formula & space group & case & functional & result & measured \\
\hline
Mg$_2$Al$_2$S$_3$Te$_2$ & P-3m1 & at 1.5 GPa & HSE06+D3 & lattice constant a 3.892 Å; lattice constant c 15.74 Å; density 3.651 g/cm³; mean distance to the nearest neighbour 2.404 Å; shortest distance from Te to its first shell of neighbours 2.601 Å; longest distance from Te to its first shell of neighbours 2.601 Å & - \\
Cu$_2$Te$_2$S & C2/m & - & r2SCAN & lattice constant a 16.73 Å; lattice constant b 3.953 Å; lattice constant c 6.857 Å; density 6.076 g/cm³; mean distance to the nearest neighbour 2.394 Å; β of the conventional cell 92.86 ° & - \\
MgZrTa & Cmme & - & PBEsol & lattice constant a 3.467 Å; lattice constant b 4.802 Å; lattice constant c 14.64 Å; density 8.079 g/cm³; mean distance to the nearest neighbour 2.873 Å & - \\
chalcopyrite AGSe & - & uniaxial [110] strain of +1.6% & HSE06 & lattice constant a 6.077 Å; lattice constant c 10.94 Å; density 5.518 g/cm³; mean distance to the nearest neighbour 2.487 Å; shortest distance from Se to its first shell of neighbours 2.426 Å; longest distance from Se to its first shell of neighbours 2.684 Å & unstrained AgGaSe2 (I-42d): a = 5.96 Å; unstrained AgGaSe2 (chalcopyrite, I-42d): density 5.84 g/cm³ (X-ray) \\
Cd4Zn3S6Se & R3m & at 1 GPa & HSE06 & lattice constant a 4.011 Å; lattice constant c 69.77 Å; density 4.700 g/cm³; mean distance to the nearest neighbour 2.434 Å; shortest distance from Zn to its first shell of neighbours 2.330 Å; longest distance from Zn to its first shell of neighbours 2.445 Å & - \\
K$_2$PtS$_2$ & Immm & (010) plane strained biaxially by +2% & r2SCAN & lattice constant a 3.689 Å; lattice constant b 7.008 Å; lattice constant c 9.590 Å; density 4.520 g/cm³; mean distance to the nearest neighbour 2.747 Å; shortest distance from K to its first shell of neighbours 3.286 Å & K2PtS2 (Immm): a = 3.59, b = 7.08, c = 9.37 Å (diffraction, on the paper's own axes) \\
Mg2CdSc6In3 & C2/m & +1.2% biaxial strain in the (100) plane & r2SCAN & lattice constant a 10.58 Å; lattice constant b 6.565 Å; lattice constant c 7.860 Å; density 4.742 g/cm³; mean distance to the nearest neighbour 3.106 Å; shortest distance from Cd to its first shell of neighbours 3.102 Å & - \\
alpha-sodium aluminate & R-3m & - & r2SCAN & lattice constant a 2.863 Å; lattice constant c 15.81 Å; density 3.639 g/cm³; mean distance to the nearest neighbour 2.030 Å; mean distance from Na to its 6 nearest neighbours 2.325 Å & a = 2.868, c = 15.88 Å (α-NaFeO2 type), density 3.61 g/cm³ (α-NaFeO2 type, high-pressure form, synthesised at 110 kbar and 900 C) \\
silicon monotelluride & Cmc2$_1$ & - & r2SCAN+rVV10 & lattice constant a 3.840 Å; lattice constant b 14.72 Å; lattice constant c 4.065 Å; density 4.500 g/cm³; mean distance to the nearest neighbour 2.454 Å & - \\
Ag$_2$CdSiSeTe$_3$ & Cm & (100) plane strained biaxially by -3.6% & HSE06 & lattice constant a 8.790 Å; lattice constant b 8.501 Å; lattice constant c 7.333 Å; density 5.866 g/cm³; mean distance to the nearest neighbour 2.513 Å; shortest distance from Si to its first shell of neighbours 2.277 Å & - \\
Cs$_2$O$_8$IBr & I-4m2 & (001) plane strained biaxially by +1% & r2SCAN & lattice constant a 5.934 Å; lattice constant c 14.66 Å; density 3.865 g/cm³; mean distance to the nearest neighbour 1.937 Å; shortest distance from I to its first shell of neighbours 1.774 Å; longest distance from I to its first shell of neighbours 1.774 Å & - \\
magnesium germanium nitride & I-42d & at 6 GPa & r2SCAN & lattice constant a 4.635 Å; lattice constant c 8.438 Å; density 4.579 g/cm³; mean distance to the nearest neighbour 1.904 Å; shortest distance from Ge to its first shell of neighbours 1.854 Å; longest distance from Ge to its first shell of neighbours 1.854 Å & MgGeN2 (Pna21) at ambient pressure: density 4.41 g/cm³ (X-ray density, X-ray powder diffraction) \\